{"formula": "Ti4Al3C6", "sg": "P63/mmc", "xc": "MACE-MPA-0 (machine-learned potential)", "remark": "without LO-TO splitting", "highest-frequency Γ mode without LO–TO splitting [cm^-1]": 900}
{"formula": "As2S3", "case": "sheet, -1% uniaxial strain in its plane, at right angles to a shortest lattice vector", "xc": "DFT-PBEsol", "remark": "without LO-TO splitting", "highest-frequency Γ mode without LO–TO splitting [cm^-1]": 400}
{"formula": "SnSi7", "sg": "Pm", "case": "+1.5% biaxial strain in the (100) plane, other dimensions held", "xc": "GFN1-xTB (tight binding)", "remark": "without LO-TO splitting", "highest-frequency Γ mode without LO–TO splitting [cm^-1]": 446}
{"formula": "Ba3ZrRu2O9", "sg": "P4/mmm", "xc": "MACE-MPA-0 (machine-learned potential)", "remark": "without LO-TO splitting", "highest-frequency Γ mode without LO–TO splitting [cm^-1]": 656}
{"formula": "4H-SnS2", "case": "+1.6% biaxial strain in the (0001) plane, other dimensions held", "xc": "PBE+D3(BJ)", "remark": "without LO-TO splitting", "highest-frequency Γ mode without LO–TO splitting [cm^-1]": 338, "observed": "unstrained SnS2 (P-3m1): highest zone-centre phonon 339 cm⁻¹ (single crystal, room-temperature far-infrared reflectivity)"}
{"formula": "CuPt-ordered GaAlAs2", "case": "-4.5% uniaxial strain along [0001]", "xc": "DFT-PBEsol", "remark": "without LO-TO splitting", "highest-frequency Γ mode without LO–TO splitting [cm^-1]": 378}
{"formula": "Na2Li3F5", "sg": "I4/mmm", "xc": "PET-MAD-S 1.6 (machine-learned potential)", "remark": "without LO-TO splitting", "highest-frequency Γ mode without LO–TO splitting [cm^-1]": 595}
{"formula": "WSSe", "case": "isolated sheet, -2.4% biaxial strain in its plane", "xc": "PET-OMAD-S (machine-learned potential)", "remark": "without LO-TO splitting", "highest-frequency Γ mode without LO–TO splitting [cm^-1]": 424}
{"formula": "PtOS", "sg": "P4/nmm", "case": "on the lattice of ZrOS", "xc": "DFT-PBEsol", "remark": "without LO-TO splitting", "highest-frequency Γ mode without LO–TO splitting [cm^-1]": 388}
{"formula": "Na2AuCuO4", "sg": "Amm2", "xc": "SevenNet-0 (machine-learned potential)", "remark": "without LO-TO splitting", "highest-frequency Γ mode without LO–TO splitting [cm^-1]": 586}
{"formula": "CeIr5", "sg": "P6/mmm", "xc": "MACE-MPA-0 (machine-learned potential)", "remark": "without LO-TO splitting", "highest-frequency Γ mode without LO–TO splitting [cm^-1]": 189}
{"formula": "TiTaNbRu3", "sg": "Amm2", "xc": "PET-OMAD-S (machine-learned potential)", "remark": "without LO-TO splitting", "highest-frequency Γ mode without LO–TO splitting [cm^-1]": 253}
{"formula": "SrCaSn2O6", "sg": "P4/mmm", "xc": "SevenNet-l3i5 (machine-learned potential)", "remark": "without LO-TO splitting", "highest-frequency Γ mode without LO–TO splitting [cm^-1]": 763}
{"formula": "CsBa2AsCl2", "sg": "P-6m2", "case": "+2.25% uniaxial strain along [11-20], other dimensions held", "xc": "DFT-PBE", "remark": "without LO-TO splitting", "highest-frequency Γ mode without LO–TO splitting [cm^-1]": 156}
{"formula": "MgCoO2", "sg": "Pmn21", "xc": "rigid-ion Morse (force field)", "remark": "without LO-TO splitting", "highest-frequency Γ mode without LO–TO splitting [cm^-1]": 615}
{"formula": "GaSe", "case": "isolated sheet", "xc": "r2SCAN+D3(BJ)-ATM", "remark": "without LO-TO splitting", "highest-frequency Γ mode without LO–TO splitting [cm^-1]": 311}
{"formula": "Al3AsSb2", "sg": "I-4m2", "xc": "PET-OMAD-S (machine-learned potential)", "remark": "without LO-TO splitting", "highest-frequency Γ mode without LO–TO splitting [cm^-1]": 343}
{"formula": "pyrite-type RuS2", "sg": "Pa-3", "xc": "DFT-PBEsol", "remark": "without LO-TO splitting", "highest-frequency Γ mode without LO–TO splitting [cm^-1]": 439}
{"formula": "SrCaHf2O6", "sg": "P4/mmm", "xc": "DFT-PBEsol", "remark": "without LO-TO splitting", "highest-frequency Γ mode without LO–TO splitting [cm^-1]": 821}
{"formula": "Hf2TiMoSi2", "sg": "P21/m", "xc": "MACE-MPA-0 (machine-learned potential)", "remark": "without LO-TO splitting", "highest-frequency Γ mode without LO–TO splitting [cm^-1]": 352}
{"formula": "TiTaW2", "sg": "P4/mmm", "xc": "EAM (force field)", "remark": "without LO-TO splitting", "highest-frequency Γ mode without LO–TO splitting [cm^-1]": 273}
{"formula": "Sc2GaN3", "sg": "P-3m1", "xc": "SevenNet-l3i5 (machine-learned potential)", "remark": "without LO-TO splitting", "highest-frequency Γ mode without LO–TO splitting [cm^-1]": 659}
{"formula": "Sn2GeSiO8", "sg": "Pmmm", "xc": "rigid-ion Morse (force field)", "remark": "without LO-TO splitting", "highest-frequency Γ mode without LO–TO splitting [cm^-1]": 964}
{"formula": "InGaN2", "sg": "P-4m2", "case": "+0.5% biaxial strain in the (001) plane", "xc": "GFN1-xTB (tight binding)", "remark": "without LO-TO splitting", "highest-frequency Γ mode without LO–TO splitting [cm^-1]": 434}
{"formula": "CoCO3", "sg": "R-3c", "case": "+3% uniaxial strain along [0001]", "xc": "CHGNet 0.3.0 (machine-learned potential)", "remark": "without LO-TO splitting", "highest-frequency Γ mode without LO–TO splitting [cm^-1]": 1103}
{"formula": "hcp Ag", "sg": "P63/mmc", "xc": "DFT-PBEsol", "remark": "without LO-TO splitting", "highest-frequency Γ mode without LO–TO splitting [cm^-1]": 178}
{"formula": "Pd9In2Sn", "sg": "P-3m1", "xc": "PET-OMat-S (machine-learned potential)", "remark": "without LO-TO splitting", "highest-frequency Γ mode without LO–TO splitting [cm^-1]": 188}
{"formula": "Sr2OCl2", "sg": "Cmmm", "xc": "SevenNet-0+D3(BJ) (machine-learned potential)", "remark": "without LO-TO splitting", "highest-frequency Γ mode without LO–TO splitting [cm^-1]": 402}
{"formula": "InTe-II", "case": "-3% uniaxial strain along [001]", "xc": "PBE+D3(BJ)", "remark": "without LO-TO splitting", "highest-frequency Γ mode without LO–TO splitting [cm^-1]": 124}
{"formula": "4H-Ge", "case": "+2.25% biaxial strain in the (10-10) plane", "xc": "DFT-PBEsol", "remark": "without LO-TO splitting", "highest-frequency Γ mode without LO–TO splitting [cm^-1]": 282, "observed": "unstrained Ge (diamond type, Fd-3m): highest zone-centre phonon 301 cm⁻¹ (Raman scattering)"}
{"formula": "spinel ZnAl2S4", "xc": "SevenNet-0+D3(BJ) (machine-learned potential)", "remark": "without LO-TO splitting", "highest-frequency Γ mode without LO–TO splitting [cm^-1]": 440}
{"formula": "WTeO6", "sg": "Pmm2", "xc": "PET-MAD-S 1.6 (machine-learned potential)", "remark": "without LO-TO splitting", "highest-frequency Γ mode without LO–TO splitting [cm^-1]": 955}